Simulation summary

HgTe (P3221); PET-OMAD-S (machine-learned potential) (remark: without LO-TO splitting); maximum zone-center phonon frequency (no LO-TO splitting): 169 cm-1 [expt.: HgTe (zinc blende, F-43m): highest zone-centre phonon = 116 cm⁻¹ (film, 1.5 K, resonant Raman scattering)]
MgCd3S4 (P-43m), -1.6% biaxial strain in the (001) plane; PET-OMat-S (machine-learned potential) (remark: without LO-TO splitting); maximum zone-center phonon frequency (no LO-TO splitting): 325 cm-1
In3Ga2AsSb4 (R3m), on the lattice of In3Al2AsSb4; r2SCAN (remark: without LO-TO splitting); maximum zone-center phonon frequency (no LO-TO splitting): 240 cm-1
rhombohedral KLuTe2 (R-3m, #166); SevenNet-l3i5 (machine-learned potential) (remark: without LO-TO splitting); maximum zone-center phonon frequency (no LO-TO splitting): 131 cm-1
rhombohedral ordered SnS0.25Te0.75 (R-3m, #166); PET-OMAD-S (machine-learned potential) (remark: without LO-TO splitting); maximum zone-center phonon frequency (no LO-TO splitting): 180 cm-1
trigonal ordered Cd0.75Hg0.25S0.5Se0.5 (P3m1, #156); PBEsol (remark: without LO-TO splitting); maximum zone-center phonon frequency (no LO-TO splitting): 285 cm-1
Sr2IrSnN2 (Pmmm); PBEsol (remark: without LO-TO splitting); maximum zone-center phonon frequency (no LO-TO splitting): 849 cm-1
hexagonal Mg6RuIn2 (P-62m, #189); MACE-MPA-0 (machine-learned potential) (remark: without LO-TO splitting); maximum zone-center phonon frequency (no LO-TO splitting): 229 cm-1
YPd2Sn (Fm-3m), at 2.5 GPa; SOGGA (remark: without LO-TO splitting); maximum zone-center phonon frequency (no LO-TO splitting): 185 cm-1
rhombohedral ordered Rb0.8Li0.2H (R-3m, #166); r2SCAN (remark: without LO-TO splitting); maximum zone-center phonon frequency (no LO-TO splitting): 819 cm-1
rhombohedral ordered Mg0.2Cd0.4Zn0.4O (R3m, #160), -2% biaxial strain in the (10-10) plane; r2SCAN (remark: without LO-TO splitting); maximum zone-center phonon frequency (no LO-TO splitting): 642 cm-1
Heusler NbCo2Al (Fm-3m), +0.8% biaxial strain in the (001) plane; MACE-MPA-0 (machine-learned potential) (remark: without LO-TO splitting); maximum zone-center phonon frequency (no LO-TO splitting): 331 cm-1
Hg7Se6Te (R3m), at 0.5 GPa; SevenNet-0+D3(BJ) (machine-learned potential) (remark: without LO-TO splitting); maximum zone-center phonon frequency (no LO-TO splitting): 174 cm-1
ZrTiZn4 (F-43m), +2.25% biaxial strain in the (001) plane, other dimensions held; PBEsol (remark: without LO-TO splitting); maximum zone-center phonon frequency (no LO-TO splitting): 278 cm-1
rhombohedral ordered Mg0.5Hg0.5O (R-3m, #166), +1% uniaxial strain along [1-100]; PBEsol (remark: without LO-TO splitting); maximum zone-center phonon frequency (no LO-TO splitting): 664 cm-1
Zr3MoSi2Ge2 (Pmm2); PBEsol (remark: without LO-TO splitting); maximum zone-center phonon frequency (no LO-TO splitting): 361 cm-1